Task: estimate the HSE06 result for Bi2MnSr [I-4m2, tetragonal] (under 3 GPa pressure).
Answer: highest spin moment of any atom 4.453 μB
In the lab, Bi2MnSr (I4/mmm) shows an ordered moment of 3.75 μB (for Mn, at 10 K, by neutron diffraction, on a single crystal).

Task: estimate the PBEsol+U result for CsCrSb2S7 [C2] (spins 120° spiral).
Answer: highest spin moment of any atom 2.877 μB and relative energy (ferromagnetic start = 0) 1.112 meV per Cr atom

Q: What does r²SCAN give for VTiO4 [P212121, orthorhombic]?
A: The highest spin moment of any atom is 0.825 μB.

Q: What does MGGAC give for CrCsTe2 [R3m, rhombohedral]?
A: The highest spin moment of any atom is 3.304 μB.

Q: What does HSE06 give for BiMnRbCl6 [P312, trigonal]?
A: The highest spin moment of any atom is 4.560 μB.

Q: What does HSE06+D3(BJ) give for VTiHfTe6 [P3m1, trigonal] (under biaxial strain of -1.6% in the (0001) plane)?
A: The highest spin moment of any atom is 1.658 μB.

Task: estimate the r²SCAN result for Nb2VAlO8 [Cm, monoclinic] (AFM stacking of FM (110) layers).
Answer: highest spin moment of any atom 1.754 μB and ΔE with respect to the FM-initialized state -13.13 meV per V atom

Task: estimate the HSE06 result for MoRaF6 [R-3m, rhombohedral] (under biaxial strain of +1% in the (11-20) plane).
Answer: highest spin moment of any atom 1.725 μB

Q: What does PBEsol+SOC give for CrFrTe2 [R-3m, rhombohedral]?
A: The highest spin moment of any atom is 3.161 μB and the maximum absolute site-resolved orbital moment m_orb is 0.032 μB.

Task: estimate the HSE06 result for MnCr2SiSe6 [R3] (+1% biaxial strain in the (0001) plane).
Answer: highest spin moment of any atom 4.545 μB, elastic strain energy 1.810 meV per atom and average in-plane stress (tensile positive) 1.416 GPa

Task: estimate the PBEsol+U result for β2-UNa2F6.
Answer: highest spin moment of any atom 1.704 μB

Task: estimate the r²SCAN result for GaMn2Ta [P4/mmm, tetragonal] (+3.6% biaxial strain in (001), no Poisson relaxation) (remark: doubtful: the cells may be in different spin or electronic states, so their differences needn't come from the stated change).
Answer: highest spin moment of any atom 2.904 μB, elastic strain energy 1.985 meV per atom and average in-plane stress (tensile positive) 3.356 GPa

Q: What does PBEsol give for RbUO3 [Pm-3m]?
A: The highest spin moment of any atom is 0.851 μB.
Measurements on it find an ordered moment of 0.2 μB (for U, roughly, at a low temperature, by neutron diffraction, on a powder).

Task: estimate the PBEsol+SOC result for CuFeBr2I2 [P1] (-1% biaxial strain in the (010) plane).
Answer: highest spin moment of any atom 3.498 μB and maximum absolute site-resolved orbital moment m_orb 0.090 μB

Q: What does OFR2 give for MnAsS4 [C2/m, monoclinic] (up-up-down magnetic order)?
A: The highest spin moment of any atom is 2.506 μB and the energy relative to the solution from a ferromagnetic initial guess is 36.85 meV per Mn atom.

Task: estimate the r²SCAN result for Ga2Rh3Mn [P-3m1, trigonal] (uudd state).
Answer: highest spin moment of any atom 3.953 μB